First-principles data

* wurtzite CdS (P63mc): DFT-PBEsol (remark: without LO-TO splitting) highest zone-center phonon frequency 296 cm⁻¹ [experimental value: CdS (F-43m): highest zone-centre phonon 246 cm⁻¹ (film, 4.1 nm, 100 K, in situ resonant Raman)]
* AuInO (Cmme, No. 67): DFT-PBEsol density 9.210 g/cm³, mean distance to the nearest neighbour 2.119 Å, lattice constant a 6.199 Å